C3 Si2 Ti1 in I-4m2 ((001) in-plane biaxial strain of +2%) was studied in PBEsol on HSE06 bands + spin-orbit coupling, where its orientation-averaged electron mobility at room temperature equals 115.3 cm²/(V s) and its mean electron mobility in the plane of strain at room temperature equals 164.0 cm²/(V s).

Al1 Ca1 H1 Si1 in P3m1 ((0001) in-plane biaxial strain of -3%) was studied in PBEsol on HSE06 bands + spin-orbit coupling (remark: doubtful), where its orientation-averaged electron mobility at room temperature equals 187.2 cm²/(V s), its mean electron mobility in the plane of strain at room temperature equals 243.0 cm²/(V s) and its μe at room temperature (⊥ strained plane) equals 75.39 cm²/(V s).

Within PBEsol on HSE06 bands + spin-orbit coupling, cubic Na2S is found to have an orientation-averaged electron mobility at room temperature of 82.77 cm²/(V s).

Within PBEsol on HSE06 bands + spin-orbit coupling, ordered In0.5Ga0.5N in P-4m2 is found to have an orientation-averaged electron mobility at room temperature of 2844 cm²/(V s), a 300 K electron mobility parallel to the basal plane of 2924 cm²/(V s), an electron mobility μe in the c direction at room temperature of 2683 cm²/(V s), a μh (300 K, directional average) of 119.1 cm²/(V s), a μh in the basal plane at room temperature of 126.3 cm²/(V s) and a 300 K hole mobility along the crystallographic c axis of 104.6 cm²/(V s).

InAlN2 in R3m (-1.5% biaxial strain in the (0001) plane) was studied in PBEsol on HSE06 bands + spin-orbit coupling, where its orientation-averaged electron mobility at room temperature equals 1061 cm²/(V s), its mean electron mobility in the plane of strain at room temperature equals 932.4 cm²/(V s), its μe at room temperature (⊥ strained plane) equals 1317 cm²/(V s), its μh (300 K, directional average) equals 42.76 cm²/(V s), its ⟨μh⟩ in the strained plane (300 K) equals 58.45 cm²/(V s) and its 300 K hole mobility in the direction normal to the strained plane equals 11.37 cm²/(V s).

wurtzite AlN in P63mc ((0001) in-plane biaxial strain of +1%) was studied in PBEsol on HSE06 bands + spin-orbit coupling, where its orientation-averaged electron mobility at room temperature equals 762.7 cm²/(V s), its mean electron mobility in the plane of strain at room temperature equals 900.1 cm²/(V s), its μe at room temperature (⊥ strained plane) equals 488.0 cm²/(V s), its μh (300 K, directional average) equals 77.83 cm²/(V s), its ⟨μh⟩ in the strained plane (300 K) equals 33.43 cm²/(V s) and its 300 K hole mobility in the direction normal to the strained plane equals 166.7 cm²/(V s). As measured, unstrained AlN (P63mc) has an electron mobility of 426 cm²/(V s) and a hole mobility of 14 cm²/(V s) (298 K).

wurtzite GaN in P63mc ((11-20) in-plane biaxial strain of +0.8%) was studied in PBEsol on HSE06 bands + spin-orbit coupling, where its orientation-averaged electron mobility at room temperature equals 1683 cm²/(V s), its mean electron mobility in the plane of strain at room temperature equals 1679 cm²/(V s), its μe at room temperature (⊥ strained plane) equals 1691 cm²/(V s), its μh (300 K, directional average) equals 95.40 cm²/(V s), its ⟨μh⟩ in the strained plane (300 K) equals 49.53 cm²/(V s) and its 300 K hole mobility in the direction normal to the strained plane equals 187.1 cm²/(V s). Experimentally, unstrained GaN (P63mc) has an electron mobility of 900 cm²/(V s) (bulk). Experimentally, unstrained GaN (wurtzite, P63mc) has a hole mobility of 30 cm²/(V s) (300 K).

Within PBEsol on HSE06 bands + spin-orbit coupling, Al1 B1 N2 in P-4m2 (remark: doubtful) is found to have an orientation-averaged electron mobility at room temperature of 661.4 cm²/(V s) and a 300 K electron mobility parallel to the basal plane of 775.5 cm²/(V s).

rutile SnO2 in P42/mnm was studied in PBEsol on HSE06 bands + spin-orbit coupling, where its orientation-averaged electron mobility at room temperature equals 338.5 cm²/(V s), its 300 K electron mobility parallel to the basal plane equals 290.0 cm²/(V s), its electron mobility μe in the c direction at room temperature equals 435.6 cm²/(V s), its mean electron mobility in the plane of strain at room temperature equals 290.0 cm²/(V s) and its μe at room temperature (⊥ strained plane) equals 435.6 cm²/(V s). As measured, it has an electron mobility of 250 cm²/(V s) (rutile), an electron mobility of 260 cm²/(V s) (approximate) and an electron mobility of 250 cm²/(V s) (n-type).

cubic ZnTe (under uniaxial strain of +3% in the [111] direction) was studied in PBEsol on HSE06 bands + spin-orbit coupling, where its orientation-averaged electron mobility at room temperature equals 1353 cm²/(V s), its electron mobility along the stress direction at room temperature equals 1419 cm²/(V s), its average μe perpendicular to the stress direction at room temperature equals 1319 cm²/(V s), its μh (300 K, directional average) equals 255.8 cm²/(V s), its 300 K mobility of holes in the loading direction equals 101.4 cm²/(V s) and its 300 K mobility of holes averaged over directions perpendicular to the stress equals 333.0 cm²/(V s). In the lab, unstrained ZnTe (F-43m) shows an electron mobility of 340 cm²/(V s) (298 K). In the lab, unstrained ZnTe (zinc blende, F-43m) shows a hole mobility of 100 cm²/(V s) (approximate).

BaAlGeH in P3m1 (-1.6% uniaxial strain along [0001]) was studied in PBEsol on HSE06 bands + spin-orbit coupling, where its orientation-averaged electron mobility at room temperature equals 142.2 cm²/(V s), its electron mobility along the stress direction at room temperature equals 51.53 cm²/(V s), its average μe perpendicular to the stress direction at room temperature equals 187.5 cm²/(V s), its μh (300 K, directional average) equals 171.9 cm²/(V s), its 300 K mobility of holes in the loading direction equals 89.55 cm²/(V s) and its 300 K mobility of holes averaged over directions perpendicular to the stress equals 213.1 cm²/(V s).

ordered Ga0.5Al0.5N in P4/mmm ((001) in-plane biaxial strain of +1.2%) was studied in PBEsol on HSE06 bands + spin-orbit coupling, where its orientation-averaged electron mobility at room temperature equals 860.0 cm²/(V s), its mean electron mobility in the plane of strain at room temperature equals 782.7 cm²/(V s), its μe at room temperature (⊥ strained plane) equals 1015 cm²/(V s), its μh (300 K, directional average) equals 86.97 cm²/(V s), its ⟨μh⟩ in the strained plane (300 K) equals 52.27 cm²/(V s) and its 300 K hole mobility in the direction normal to the strained plane equals 156.4 cm²/(V s). Experiment gives Ga0.5Al0.5N (alloy, P63mc) an electron mobility of 33.6 cm²/(V s) (film, doped, 1.4e+18 carriers per cm³, 295 K, Hall mobility, van der Pauw Hall effect). Experiment gives Ga0.5Al0.5N (alloy, wurtzite, P63mc) a hole mobility of 2.7 cm²/(V s) (film, 2.2e+17 carriers per cm³, p-type, Mg-doped, on AlN/sapphire template).

Within PBEsol on HSE06 bands + spin-orbit coupling, 3C-SiC ((110) in-plane biaxial strain of +1.5%) is found to have an orientation-averaged electron mobility at room temperature of 1956 cm²/(V s), a mean electron mobility in the plane of strain at room temperature of 2083 cm²/(V s), a μe at room temperature (⊥ strained plane) of 1702 cm²/(V s), a μh (300 K, directional average) of 367.8 cm²/(V s), a ⟨μh⟩ in the strained plane (300 K) of 165.6 cm²/(V s) and a 300 K hole mobility in the direction normal to the strained plane of 772.2 cm²/(V s). Experimentally, unstrained SiC (3C, F-43m) has a hole mobility of 40 cm²/(V s) (298 K). Experimentally, unstrained SiC (F-43m) has an electron mobility of 800 cm²/(V s) (295 K, Hall mobility).

Within PBEsol on HSE06 bands + spin-orbit coupling, Al1 B1 N1 P1 in P3m1 (under uniaxial strain of -0.5% in the [1-100] direction) is found to have an orientation-averaged electron mobility at room temperature of 353.4 cm²/(V s), an electron mobility along the stress direction at room temperature of 290.6 cm²/(V s), an average μe perpendicular to the stress direction at room temperature of 384.8 cm²/(V s), a μh (300 K, directional average) of 222.3 cm²/(V s), a 300 K mobility of holes in the loading direction of 402.9 cm²/(V s) and a 300 K mobility of holes averaged over directions perpendicular to the stress of 132.0 cm²/(V s).

Within PBEsol on HSE06 bands + spin-orbit coupling, ordered Sc0.5Ga0.5YN2 in R-3m is found to have an orientation-averaged electron mobility at room temperature of 322.2 cm²/(V s), a 300 K electron mobility parallel to the basal plane of 329.1 cm²/(V s), an electron mobility μe in the c direction at room temperature of 308.4 cm²/(V s), a μh (300 K, directional average) of 147.3 cm²/(V s), a μh in the basal plane at room temperature of 74.33 cm²/(V s) and a 300 K hole mobility along the crystallographic c axis of 293.1 cm²/(V s).

Within PBEsol on HSE06 bands + spin-orbit coupling, rock-salt BaTe in Fm-3m (+1% biaxial strain in the (001) plane) is found to have an orientation-averaged electron mobility at room temperature of 52.62 cm²/(V s), a mean electron mobility in the plane of strain at room temperature of 51.84 cm²/(V s) and a μe at room temperature (⊥ strained plane) of 54.17 cm²/(V s).

Within PBEsol on HSE06 bands + spin-orbit coupling, cubic GaAs (external pressure of 6 GPa) is found to have an orientation-averaged electron mobility at room temperature of 293.1 cm²/(V s) and a μh (300 K, directional average) of 520.9 cm²/(V s). Experiment gives GaAs (F-43m) at ambient pressure a hole mobility of 400 cm²/(V s) (bulk). Experiment gives GaAs (zinc blende, F-43m) at ambient pressure an electron mobility of 0.85 m²/(V s) (298 K).

c-BN ((001) in-plane biaxial strain of +1%) was studied in PBEsol on HSE06 bands + spin-orbit coupling, where its orientation-averaged electron mobility at room temperature equals 1090 cm²/(V s), its mean electron mobility in the plane of strain at room temperature equals 1357 cm²/(V s), its μe at room temperature (⊥ strained plane) equals 554.4 cm²/(V s), its μh (300 K, directional average) equals 445.1 cm²/(V s), its ⟨μh⟩ in the strained plane (300 K) equals 466.1 cm²/(V s) and its 300 K hole mobility in the direction normal to the strained plane equals 403.1 cm²/(V s). When BN (cubic, F-43m) is measured, the hole mobility is 500 cm²/(V s) (5e+18 carriers per cm³, Hall mobility, p-type). When BN (zincblende, F-43m) is measured, the electron mobility is 200 cm²/(V s) (n-type, highest achieved, donor density 6e16 cm-3).

zinc-blende ZnSe in F-43m ((001) in-plane biaxial strain of -2%) was studied in PBEsol on HSE06 bands + spin-orbit coupling, where its orientation-averaged electron mobility at room temperature equals 827.4 cm²/(V s), its mean electron mobility in the plane of strain at room temperature equals 828.1 cm²/(V s), its μe at room temperature (⊥ strained plane) equals 825.9 cm²/(V s), its μh (300 K, directional average) equals 108.1 cm²/(V s), its ⟨μh⟩ in the strained plane (300 K) equals 121.0 cm²/(V s) and its 300 K hole mobility in the direction normal to the strained plane equals 82.34 cm²/(V s). Experiment gives unstrained ZnSe (F-43m) an electron mobility of 600 cm²/(V s) (295 K) and a hole mobility of 50 cm²/(V s) (295 K, drift mobility, time of flight).

Within PBEsol on HSE06 bands + spin-orbit coupling, antifluorite Sr2Si is found to have an orientation-averaged electron mobility at room temperature of 57.39 cm²/(V s) and a μh (300 K, directional average) of 17.29 cm²/(V s).

wurtzite InN was studied in PBEsol on HSE06 bands + spin-orbit coupling, where its orientation-averaged electron mobility at room temperature equals 4946 cm²/(V s), its 300 K electron mobility parallel to the basal plane equals 5189 cm²/(V s), its electron mobility μe in the c direction at room temperature equals 4459 cm²/(V s), its μh (300 K, directional average) equals 51.42 cm²/(V s), its μh in the basal plane at room temperature equals 56.30 cm²/(V s) and its 300 K hole mobility along the crystallographic c axis equals 41.67 cm²/(V s). As measured, it has an electron mobility of 3100 cm²/(V s) (300 K), an electron mobility of 3200 cm²/(V s) (wurtzite, 298 K, low doping) and a hole mobility of 30 cm²/(V s) (wurtzite, 300 K).

MgZnO2 in R3m (+1.5% uniaxial strain along [11-20]) was studied in PBEsol on HSE06 bands + spin-orbit coupling, where its orientation-averaged electron mobility at room temperature equals 203.8 cm²/(V s), its electron mobility along the stress direction at room temperature equals 214.3 cm²/(V s) and its average μe perpendicular to the stress direction at room temperature equals 198.5 cm²/(V s).

beta-H2CdO2 ((0001) in-plane biaxial strain of +2%) was studied in PBEsol on HSE06 bands + spin-orbit coupling, where its orientation-averaged electron mobility at room temperature equals 102.8 cm²/(V s), its mean electron mobility in the plane of strain at room temperature equals 117.6 cm²/(V s) and its μe at room temperature (⊥ strained plane) equals 73.12 cm²/(V s).

Janus SnSSe in P3m1 (+3% biaxial strain in the (0001) plane) was studied in PBEsol on HSE06 bands + spin-orbit coupling, where its orientation-averaged electron mobility at room temperature equals 96.63 cm²/(V s), its mean electron mobility in the plane of strain at room temperature equals 90.33 cm²/(V s), its μe at room temperature (⊥ strained plane) equals 109.2 cm²/(V s), its μh (300 K, directional average) equals 49.05 cm²/(V s), its ⟨μh⟩ in the strained plane (300 K) equals 21.69 cm²/(V s) and its 300 K hole mobility in the direction normal to the strained plane equals 103.8 cm²/(V s).